Calculated properties

According to PET-OMat-S (machine-learned potential), a neutral N vacancy defect (Vac_N) (site 1 of 8) in In6GaAlN8 (Pm, No. 6) (32-atom simulation cell, with respect to the elemental phases) has an E_f of 1.69 eV.
According to HSE06, a (100)-cut slab of Pd7Ni5 (slab thickness of about 11 Å) has a calculated electronic band gap of 0.00 eV.
According to PBEsol+DMFT, MgMnTe2 (P-4m2, No. 115) (remark: not the ground state) has a calculated electronic band gap of 2.51 eV.
According to PBEsol, Rb2PdF3Cl(110) (Amm2, No. 38) (7.1 Å thick film) has an ionization potential (IP) of 4.88 eV.
According to HSE06, rutile molybdenum dioxide(110) (P42/mnm, No. 136) (9.8 Å thick film) (remark: doubtful: it includes the strain energy of another functional's geometry) has an E_surf of 1.27 J m⁻².
According to AM05, CaAuSb (P63mc, No. 186) has a volume per atom of 24.0 A^3/atom. Measurements on CaAuSb (P63/mmc) find a volume of 23.85 Å³/atom (diffraction).
At the HSEsol level, TlSbO4 (Cmmm, No. 65) shows a calculated direct band gap of 1.157 eV.
At the HISS level, V2Pt3Se5Te5 (Cm, No. 8) shows a max. atomic spin moment m_s of 1.835 μ_B.
According to PBEsol, V5Ru6Si(010) (Cmmm, No. 65) (12.7 Å thick film) has a work function Φ of 4.88 eV.
According to LDA, Fe4Ni(10-11) (R-3m, No. 166) (6.3 Å thick film) has a work function Φ of 4.35 eV.
At the r²SCAN level, a substitutional Ti impurity at the Hf site (Ti_Hf) in HfCuSn (P4/nmm, No. 129) (substituted fraction x = 1/8) shows a D(E) averaged from about 0.4 eV below to about 0.4 eV above E_F of 0.421 states/eV per atom.
At the MS0 level, a substitutional Ge impurity at the As site (Ge_As) in InAsS4 (I-4, No. 82) (substituted fraction x = 1/5) shows a total spin magnetic moment of the cell of 0.997 μ_B and a max. atomic spin moment m_s of 0.111 μ_B.
According to r²SCAN, a substitutional As impurity at the Ge site (As_Ge) (5-fold site) in ZrNi2Ge3 (I4/mmm, No. 139) (substituted fraction x = 1/12) has a ΔE_sub of -0.42 eV.
According to r²SCAN, Fe2Co2Al(0001) (R-3m, No. 166) (8.3 Å thick film) has a work function Φ of 4.08 eV.
At the PBEsol level, TiCu2Al4 (R3m, No. 160) shows a D(E) averaged from about 0.4 eV below to about 0.4 eV above E_F of 0.513 states/eV per atom.
According to PBEsol, the (100) surface of Sc2FeAl4Ge2 (I4/mmm) (8.0 Å film) has an E_surf of 1.59 J m⁻².